Task: estimate the SevenNet-0+D3(BJ) (machine-learned potential) result for ordered Sn₀.₅Si₀.₅O₂ [#20].
Answer: formation energy -2.12 eV/atom

Q: What does LDA give for a neutral tungsten interstitial in tetragonal WO₃ [#129] (32 atoms/cell) (remark: doubtful)?
A: The net spin moment of the cell is 2.099 μB.

Task: estimate the PBEsol result for SnPN₃ [#38].
Answer: volume 13.8 Å³/atom

Q: What does PBE give for tellurium-site bromine in a sheet of Sb₂Se₂Te (+1.5% in-plane biaxial strain, 1 in 7 substituted) (remark: doubtful)?
A: The work function is 4.03 eV.

Task: estimate the rSCAN result for the (100) surface of ZrTiGe2Si2 [C2] (4.4 Å film).
Answer: density of states within about 0.2 eV of the Fermi level 0.387 states/eV per atom

Task: estimate the PBE result for ordered Zr₀.₅Ti₀.₅N [#166] (remark: doubtful: it includes the strain energy of another functional's geometry).
Answer: formation energy -1.88 eV/atom

Task: estimate the PBE result for the (111) facet of L12 PdCu₃ (thickness t = 4.3 Å).
Answer: surface energy 1.37 J/m2

Task: estimate the PBE result for LaAu₂Si₂ [#139].
Answer: volume 19.8 Å³/atom
Experimentally, it has a volume of 19.15 Å³/atom (diffraction).

Task: estimate the EAM (force field) result for the (111) facet of L12 Pd₃Au (thickness t = 6.8 Å).
Answer: surface energy 1.35 J/m2

Q: What does r2SCAN give for a neutral interstitial hydrogen atom in HfSnGe₂O₈ [#82] (24 atoms/cell)?
A: The calculated widest gap near the Fermi level is 2.598 eV and the calculated gap between filled and empty levels is 0.000 eV.

Q: What does PBEsol give for VWCN [R3m]?
A: The density of states within about 0.2 eV of the Fermi level is 0.447 states/eV per atom and the mean Fermi velocity is 4.572 10⁵ m/s.

Q: What does r2SCAN give for vacancy-ordered double perovskite Cs₂SnCl₆?
A: The longitudinal speed of sound in a polycrystal is 2.434 km/s, the transverse speed of sound in a polycrystal is 1.373 km/s and the elastic Debye temperature is 143.2 K.

Q: What does PBE+D3(BJ) give for selenium-site arsenic (next to 3 Mo) in ordered W₀.₂₅Mo₀.₇₅S₁.₂₅Se₀.₇₅ [#6] (on 1 of 6 sublattice sites)?
A: The lattice constant a is 5.547 Å, the lattice constant b is 3.208 Å, the lattice constant c is 12.16 Å, the mean distance from the doped site to its 3 nearest neighbours is 2.535 Å and the change in volume per atom is -1.238 %.

Task: estimate the MACE-MPA-0 (machine-learned potential) result for the (111) facet of cubic Ag₂O [#224] (thickness t = 8.2 Å).
Answer: surface energy 0.51 J/m2

Task: estimate the PBE+D3(BJ) result for a two-dimensional crystal of Hf₂ZrS₅Se [#8] (2-layer).
Answer: mean distance to the nearest neighbour 2.550 Å, height between the outermost atoms 8.941 Å and mean spacing of the layers 5.848 Å

Task: estimate the LAK result for TiAs [#194].
Answer: density of states within about 0.4 eV of the Fermi level 0.528 states/eV per atom

Q: What does LDA give for Ga substituting for Zn (site 3 of 5) in Zn5Se4Te [Cm] (1 in 15)?
A: The lattice constant a is 7.001 Å, the lattice constant b is 4.027 Å, the lattice constant c is 16.54 Å, the mean distance from the doped site to its 4 nearest neighbours is 2.518 Å and the change in volume per atom is 1.632 %.

Task: estimate the HSE06 result for a two-dimensional crystal of SnSSe (remark: doubtful).
Answer: electron affinity 4.84 eV

Q: What does HSEsol give for Cs₂PbSnCl₆ [#123]?
A: The calculated band gap is 2.08 eV.

Task: estimate the r2SCAN result for calcium-site copper in Li₃CaMnN₃ [#148] (on 1 of 4 sublattice sites) (remark: doubtful: it includes the strain energy of another functional's geometry).
Answer: substitution energy 4.09 eV

Task: estimate the r2SCAN+D3(BJ) result for selenium-site arsenic in Hf₂ZrS₄Se₂ [#12] (25% As-doped).
Answer: calculated widest gap near the Fermi level 0.544 eV and calculated gap between filled and empty levels 0.000 eV

Task: estimate the PBEsol result for the (112̄0) facet of CoAg [#187] (thickness t = 8.0 Å) (remark: doubtful).
Answer: spin polarisation near the Fermi level -66.98 %

Q: What does PBEsol give for Zr₄CN₃ [#12]?
A: The elastic Debye temperature is 697.1 K.

Q: What does MACE-MPA-0 (machine-learned potential) give for the (112̄0) facet of Sn₃SSeTe [#156] (thickness t = 4.2 Å)?
A: The surface energy is 0.09 J/m2.